cubic BaSrFeBiO6 (space group F-43m), ε_[110] = +0.5%, uniaxial
functional: DFT (PBEsol)
remark: not the ground state
net spin moment: 0.30 μB per atom

AlTaO4 (space group I41md), +3% biaxial strain in the (001) plane
functional: DFT (PBE)
computed band gap: 2.80 eV

LuSi2TaO8 (space group I-4), +2.4% biaxial strain in the (001) plane, other dimensions held
functional: DFT (PBE)
ΔE vs. the undeformed cell: 19.47 meV atom⁻¹
direction-averaged in-plane stress σip (positive for tension): 12.92 GPa

tetragonal PbSrTa2O6 (space group P4/mmm)
functional: MACE-MPA-0 (machine-learned potential)
remark: doubtful: the cell is unstable against strain in DFT
bulk modulus: 179 GPa

In2Ga2SSe3 (space group P3m1), +2% biaxial strain in the (0001) plane
functional: PET-MAD-S 1.6+D3(BJ) (machine-learned potential)
lowest zone-centre optic mode frequency (negative when imaginary): 20.47 1/cm

ZrSnSe4, sheet, -0.5% uniaxial strain along a shortest lattice vector
functional: DFT (PBEsol)
lattice parameter a: 3.693 Å
b: 6.686 Å
average distance from each atom to its closest neighbor: 2.680 Å
thickness between the outermost atoms: 3.202 Å
shortest Zr–X distance (X in the first shell): 2.670 Å
longest Zr–neighbour distance in the first coordination sphere: 2.712 Å

monoclinic ZnCr2O2Se2 (space group Cm), ferromagnetic (010) sheets with alternating magnetization
functional: PBEsol+U
net spin moment: 0.00 μB per atom

GeSb2S4 (space group R3m)
functional: DFT-LDA
remark: doubtful: the reference from which the result counts may be unsound
formation energy per atom: -0.29 eV per atom

monoclinic Sc2TaNbO8 (space group P2), ε_[100] = +1.2%, uniaxial
functional: DFT-LDA
remark: doubtful
orientationally averaged effective hole mass (harmonic average): 2.333 mₑ

trigonal VZrTiN3 (space group P3m1)
functional: RPBE
near-Fermi-level density of states (DOS, window half-width ≈ 0.2 eV): 0.508 states/eV per atom

rhombohedral Sb2S3 (space group R-3m), -2.4% biaxial strain parallel to (0001)
functional: DFT-LDA
computed band gap: 0.21 eV
experiment: unstrained Sb2S3 (orthorhombic, Pnma): band gap 1.7 eV (300 K)

InTe, sheet, fixed InSe cell
functional: r2SCAN meta-GGA
computed band gap: 1.52 eV

hexagonal HfMo2N3 (space group P-6m2), +3% biaxial strain parallel to (10-10)
functional: DFT (PBE)
computed band gap: 0.00 eV

trigonal GaAl2P3 (space group P3m1)
functional: GFN1-xTB (tight binding)
volume per atom: 21.8 Å³ per atom

hexagonal ZrSiO4 (space group P6_3mc)
functional: DFT (PBE)
computed band gap: 4.89 eV
experiment: ZrSiO4 (I41/amd): band gap 7.1 eV (estimate from synchrotron-excited luminescence spectra)

cubic Ca2La (space group Fd-3m)
functional: MS2
near-Fermi-level density of states (DOS, window half-width ≈ 0.2 eV): 2.557 states/eV per atom

Dy3Mn6Al2 (space group I-42m)
functional: DFT (PBE)
formation energy per atom: -0.07 eV per atom

monoclinic MnTa2W2Cr (space group C2/m)
functional: DFT (PBEsol)
near-Fermi-level density of states (DOS, window half-width ≈ 0.2 eV): 1.200 states/eV per atom
spin polarization ratio near the Fermi energy: 18.66 %
largest on-site spin moment: 0.614 Bohr magnetons

trigonal InGaPAs (space group P3m1)
functional: PBE0@PBE
computed band gap: 1.74 eV

CoCuGe2 (space group Pmn21), -1% biaxial strain in the (100) plane
functional: DFT (PBEsol)
lattice parameter a: 3.523 Å
b: 5.283 Å
lattice constant c: 5.750 Å
density ρ: 8.307 g/cm^3
average distance from each atom to its closest neighbor: 2.342 Å
shortest Ge–X distance (X in the first shell): 2.321 Å

cubic Be2Si (space group Fm-3m), -1% biaxial strain parallel to (001)
functional: RPBE+D3
computed band gap: 0.00 eV

tetragonal B7N6P (space group I-4m2), +2.25% biaxial strain parallel to (001)
functional: PET-OMAD-S (machine-learned potential)
ΔE vs. the undeformed cell: 12.58 meV atom⁻¹
direction-averaged in-plane stress σip (positive for tension): 13.33 GPa

rhombohedral HgZnSSe (space group R3m), ε_[0001] = +1%, uniaxial
functional: HSE06@PBE
computed band gap: 1.18 eV

tetragonal SnGe3 (space group P-4m2)
functional: DFT-LDA
bulk modulus: 63 GPa

Sb4SeTe5 (space group Cm), at 2 GPa
functional: HSEsol
computed smallest direct gap: 0.231 eV

rhombohedral Sc2BiAlO6 (space group R3)
functional: WC
formation energy per atom: -2.95 eV per atom

orthorhombic ScPb2TaO6 (space group Amm2), ε_[001] = +1%, uniaxial
functional: DFT (PBEsol)
longest Ta–neighbour distance in the first coordination sphere: 1.957 Å
mean transverse normal strain: -0.204 %

tetragonal Eu2CuO4 (space group I4/mmm)
functional: DFT (PBE)
net spin moment: 1.70 μB per atom

monoclinic SnSi2O6 (space group C2)
functional: HSE06@PBE
computed band gap: 5.22 eV

cubic BaSrZr2O6 (space group Fm-3m)
functional: DFT (PBE)
computed smallest direct gap: 3.295 eV

tetragonal La2ScAlO6 (space group P4/mmm), at 6 gigapascals
functional: HSEsol
computed smallest direct gap: 4.290 eV

tetragonal Ba2TiPbO6 (space group P4/mmm), at 5 gigapascals
functional: DFT (PBE)
volume per atom: 14.2 Å³ per atom